DFT results

ZrCl4 in #13, -3.6% biaxial strain in the (001) plane, other dimensions held by HSE06@PBE -> calculated band gap 5.01 eV
raspite (PbWO4) in P21/c, +1% uniaxial strain along [100], other dimensions held by HSE06 -> calculated band gap 3.68 eV [measured: unstrained PbWO4 (P21/c): optical gap 3.75 eV (6 K, exciton band from reflectance with Kramers-Kronig analysis)]
Bi2Sb2Te3Se3, 2D sheet, -1.6% biaxial strain in its plane by PBE -> calculated band gap 0.49 eV
SrAl2HfO6 in #44, -3% uniaxial strain along [100] by HSE06@PBE -> calculated band gap 5.97 eV
α-quartz SiO2 in #152 by HSE06@PBE -> calculated band gap 7.80 eV [measured: optical gap 8.5 eV (the onset of absorption, not the exciton's peak, at 80 K, by optical absorption, on a single crystal)]
Ag2S in #225, at 4 GPa by r²SCAN+rVV10 -> calculated band gap 0.00 eV [measured: Ag2S (P21/c) at ambient pressure: band gap 1.1 eV]
SnPb5C4Ge2 in #156, at 0.5 GPa by LDA -> calculated band gap 0.00 eV
Ru5Rh in #12, +2.4% biaxial strain in the (001) plane, other dimensions held by PBEsol -> calculated band gap 0.00 eV
Li2Na3Ag3Se4 in #8 by RPBE -> calculated band gap 0.54 eV
SiGe in #187, -1.5% biaxial strain in the (10-10) plane by GW (G0W0@PBE) -> calculated band gap 0.64 eV [measured: Si0.5Ge0.5 (alloy, amorphous): optical gap 1.45 eV (film, hydrogenated a-Si,Ge:H, about 50 at.% Ge, glow discharge, Tauc plot)]
Sn3GeO8 in #71, +1% biaxial strain in the (100) plane by HSE06@PBE -> calculated band gap 2.69 eV
Ge2Ti2Te5 in #164 by LDA -> calculated band gap 0.00 eV
InBP2 in P3m1, +3% uniaxial strain along [0001] by PBEsol -> calculated band gap 0.00 eV
Ti2TaNbRu4 in #123, +2.4% biaxial strain in the (001) plane by PBE -> calculated band gap 0.00 eV
SnGeS4 in P2/m by PBE+D3(BJ) -> calculated band gap 0.83 eV
Ca2ZnN2 in #139, +2.4% biaxial strain in the (001) plane by GLLB-SC -> calculated band gap 2.44 eV [measured: unstrained Ca2ZnN2 (crystalline Ca2ZnN2, I4/mmm): band gap 1.6 eV (powder)]
Pb2SnTiO6 in #160, +2% biaxial strain in the (0001) plane, other dimensions held by HSE06 -> calculated band gap 3.80 eV
monoclinic HfO2 in P21/c by HSE06@PBE -> calculated band gap 5.83 eV [measured: band gap 5.9 eV]
CoNiB2 in P4/mmm by LDA -> calculated band gap 0.00 eV
BaAlGaO3H2 in #190 by PBE0@PBE -> calculated band gap 4.85 eV
Sn2HfS5Se in P3m1 by HSE06 -> calculated band gap 1.37 eV
alpha-HAlO2 by HSE06@PBE -> calculated band gap 7.69 eV
W2Mo2Se3Te5 in #6, +0.75% biaxial strain in the (001) plane by PBE+D3(BJ) -> calculated band gap 0.00 eV
Ba3VO5 in #140 by vdW-DF-cx -> calculated band gap 0.00 eV